Simulation summary

Compound; Symmetry; Functional; Volume [Å³ per atom]; lab value
monoclinic ZnN₂H₄Te; P2₁; r2SCAN+rVV10; 13; volume = 13.15 Å³/atom (293 K, diffraction)
tetragonal NaGeTe; P4/nmm; DFT-r2SCAN; 26; -
orthorhombic VBaN₂; Cmce; DFT-r2SCAN; 17; -
rhombohedral RbGeBr₃; R3m; optB86b-vdW; 33; RbGeBr3 (Pna21): volume = 34.80 Å³/atom (diffraction)
trigonal CdGeTeO₆; P312; DFT-HSE06; 12; -
GeCl3; R-3; r2SCAN+D4; 31; -
tetragonal HgSr₂Na₂; P4/mmm; DFT-r2SCAN; 38; -
Tc2AlB2; P4/mbm; DFT-PBEsol; 10; -
wurtzite Ge₀.₅Si₀.₅; P6₃mc; r2SCAN+rVV10; 21; -
rhombohedral Bi₂SrPo₄; R3̄m; r2SCAN+rVV10; 38; -
tetragonal Rb₂N₃Br; P4/mbm; r2SCAN+rVV10; 23; -
cubic Cs₂SiH₆; Fm3̄m; r2SCAN+rVV10; 17; -
HgWO4; C2/c; DFT-r2SCAN; 14; volume = 13.47 Å³/atom (295 K, diffraction)
monoclinic SnMgAc₂O₆; P2₁/c; DFT-r2SCAN; 14; -
tetragonal RhCuRb₂Br₆; I4; r2SCAN+rVV10; 27; -
monoclinic LaAsTe; P2₁/m; r2SCAN+D4; 29; LaAsTe (Pnma): volume = 28.05 Å³/atom (153 K, diffraction)
triclinic TaTi₆Ho₉O₂₈; P1; DFT-r2SCAN; 12; -
trigonal CdBaLi₄; P3̄m1; DFT-r2SCAN; 29; -
trigonal Hg₂Ag₃ScO₂; P3̄m1; DFT-r2SCAN; 17; -
orthorhombic CoZrP; Pnma; DFT-r2SCAN; 14; -
BaCu2O2; Fmmm; DFT-r2SCAN; 15; BaCu2O2 (I41/amd): volume = 16.48 Å³/atom (diffraction)
trigonal BiSbTe; P3m1; r2SCAN+rVV10; 33; -
TaP2; C2/m; r2SCAN+rVV10; 16; -
YBC; Cmcm; r2SCAN+rVV10; 13; -